{"formula": "KInHf2O6", "sg": "P4/mmm", "case": "under 5 GPa", "xc": "DFT (r2SCAN)", "mean atomic volume [A^3/atom]": 13.0}
{"formula": "InBAsSb", "sg": "Pmm2", "xc": "DFT (r2SCAN)", "maximum first-shell In–neighbour separation r_max [Å]": 2.925}
{"formula": "NaHg2", "sg": "P6/mmm", "xc": "DFT (LDA)", "N(E) within ~0.2 eV of E_F [states/eV per atom]": 0.335, "⟨v_F⟩ [10⁵ m/s]": 9.658}
{"formula": "NbPt2Ti3", "sg": "Pmc2_1", "xc": "DFT (LDA)", "calculated energy band gap [eV]": 0.00}
{"formula": "LuYO3", "sg": "P3m1", "xc": "DFT (r2SCAN)", "heat of formation [eV atom⁻¹]": -3.94}
{"formula": "2H-tungsten diselenide", "sg": "P6_3/mmc", "case": "ε_biax = +3.6% in the (0001) plane, all other strains zero", "xc": "GFN1-xTB (tight binding)", "remark": "without LO-TO splitting", "highest phonon wavenumber at q = 0 (without LO–TO splitting) [cm-1]": 295, "experiment": "unstrained WSe2 (P63/mmc): highest zone-centre phonon = 310 cm⁻¹ (resonant Raman scattering)"}
{"formula": "SrCo7O9", "sg": "P4/mmm", "xc": "DFT (r2SCAN)", "net magnetic moment μ [μB/atom]": 0.98}
{"formula": "ZrWO5", "sg": "Pm", "case": "biaxially strained by -1.5% in the (100) plane", "xc": "HSE06@PBE", "calculated direct gap E_g,dir [eV]": 3.270}
{"formula": "PbTi2SnO6", "sg": "P4/mmm", "case": "under 4.5 GPa", "xc": "DFT (PBEsol)", "ΔV/V_0 [%]": -2.204}
{"formula": "SnSi2O6", "sg": "C222", "case": "biaxially strained by +1.5% in the (001) plane", "xc": "DFT (r2SCAN)", "calculated energy band gap [eV]": 3.97}
{"formula": "LuScMn2O6", "sg": "P-3m1", "xc": "DFT (r2SCAN)", "remark": "doubtful: it includes the strain energy of another functional's geometry", "heat of formation [eV atom⁻¹]": -3.05}
{"formula": "HfTi3O8", "sg": "Pmmm", "case": "uniaxially strained by -0.8% along [010]", "xc": "GFN1-xTB (tight binding)", "calculated energy band gap [eV]": 1.29}
{"formula": "In5Cl9", "sg": "R-3c", "case": "under 3 GPa", "xc": "DFT (PBEsol)", "mean atomic volume [A^3/atom]": 23.8, "experiment": "In5Cl9 (R-3c) at ambient pressure: volume = 28.01 Å³/atom (diffraction)"}
{"formula": "ScTaO4 (scandium tantalate)", "sg": "Pc", "xc": "DFT (LDA)", "heat of formation [eV atom⁻¹]": -3.55}
{"formula": "TaNbCN", "sg": "Pmm2", "xc": "PET-OMat-S (machine-learned potential)", "arithmetic mean of the Voigt and Reuss shear moduli [GPa]": 187.6, "polycrystalline Young's modulus (Hill) [GPa]": 466.2, "polycrystalline Poisson's ratio ν (Hill average)": 0.243, "longitudinal acoustic velocity (polycrystalline average) [km/s]": 7.086, "aggregate shear-wave velocity V_S [km/s]": 4.131, "Debye temperature Θ_D from the average sound velocity [K]": 607.5}
{"formula": "tetragonal perovskite SRO", "sg": "I4/mcm", "xc": "DFT (PBE)", "net magnetic moment μ [μB/atom]": 0.33, "experiment": "SrRuO3 (orthorhombic): saturation moment per atom = 0.28 μB (low temperature)"}
{"formula": "CdZn3Se4", "sg": "P3m1", "xc": "GW (G0W0 from PBEsol)", "calculated direct gap E_g,dir [eV]": 1.722, "experiment": "CdZn3Se4 (alloy, F-43m): band gap = 2.46 eV (film, 15 K, photoluminescence)"}
{"formula": "CoRu", "sg": "P4/nmm", "case": "in the CoFe lattice", "xc": "DFT (PBE)", "N(E) within ~0.2 eV of E_F [states/eV per atom]": 1.282, "⟨v_F⟩ [10⁵ m/s]": 3.990}
{"formula": "TiZrN2", "sg": "P-6m2", "xc": "DFT (LDA)", "mass density [g/cm³]": 6.710, "average nearest-neighbour interatomic distance [Å]": 2.160, "cell length a [Å]": 3.024, "lattice constant c [Å]": 5.221, "mean distance d_avg of the 6 nearest atoms from the Ti site [Å]": 2.138}
{"formula": "CoGe2TeO6", "sg": "Fm-3m", "xc": "revTPSS", "remark": "doubtful: it includes the strain energy of another functional's geometry", "heat of formation [eV atom⁻¹]": -0.68}
{"formula": "Ti2W5", "sg": "Fmmm", "xc": "DFT (PBEsol)", "heat of formation [eV atom⁻¹]": -0.04}
{"formula": "PtSe2", "case": "sheet, on the lattice of HfSe2", "xc": "DFT (PBEsol)", "calculated direct gap E_g,dir [eV]": 1.518}
{"formula": "rock-salt InN", "sg": "Fm-3m", "xc": "PW91", "bulk modulus B [GPa]": 160, "experiment": "bulk modulus = 163 GPa (rock-salt, high-pressure phase, zero-pressure value, energy-dispersive XRD)"}
{"formula": "Hf3Ta3Al6C10", "sg": "P-3m1", "xc": "SevenNet-l3i5 (machine-learned potential)", "lowest zone-centre optic mode frequency (negative when imaginary) [cm-1]": 32.29}
{"formula": "Gd2Cd3Bi4", "sg": "Cmce", "xc": "PBE+U", "cell length a [Å]": 6.689, "cell parameter along the b axis [Å]": 16.41, "lattice constant c [Å]": 9.645}
{"formula": "Y5AlN6", "sg": "P-6m2", "xc": "DFT (PBEsol)", "mass density [g/cm³]": 4.859, "average nearest-neighbour interatomic distance [Å]": 2.204, "cell length a [Å]": 3.933, "lattice constant c [Å]": 14.18, "mean distance d_avg of the 4 nearest atoms from the Y site [Å]": 2.287}
{"formula": "HfVN2", "sg": "P-6m2", "case": "ε_biax = +2.4% in the (0001) plane, all other strains zero", "xc": "DFT (PBEsol)", "average nearest-neighbour interatomic distance [Å]": 2.157, "min. Hf–1NN distance [Å]": 2.234, "maximum first-shell Hf–neighbour separation r_max [Å]": 2.234}
{"formula": "Ba3HfTi2O9", "sg": "Pmm2", "xc": "DFT (PBE)", "m_e* [m₀]": 0.82}
{"formula": "LaSnAlTiO6", "sg": "F-43m", "xc": "B3LYP", "calculated energy band gap [eV]": 3.51}
{"formula": "CrTaS4", "sg": "Cmmm", "case": "on the lattice of CrTaSe4", "xc": "DFT (PBE)", "N(E) within ~0.2 eV of E_F [states/eV per atom]": 0.431, "spin polarisation in the vicinity of the Fermi level [%]": 74.25, "largest on-site spin moment [Bohr magnetons]": 2.817}
{"formula": "Sc2AlBN4", "sg": "Pm", "xc": "DFT (r2SCAN)", "directional harmonic mean hole mass ⟨1/m_h*⟩⁻¹ [m₀]": 2.127}
{"formula": "bronze-phase titanium dioxide", "case": "ε_biax = +2.4% in the (010) plane, all other strains zero", "xc": "DFT (PBEsol)", "calculated direct gap E_g,dir [eV]": 2.841, "experiment": "unstrained TiO2 (anatase, I41/amd): smallest direct gap = 3.5 eV"}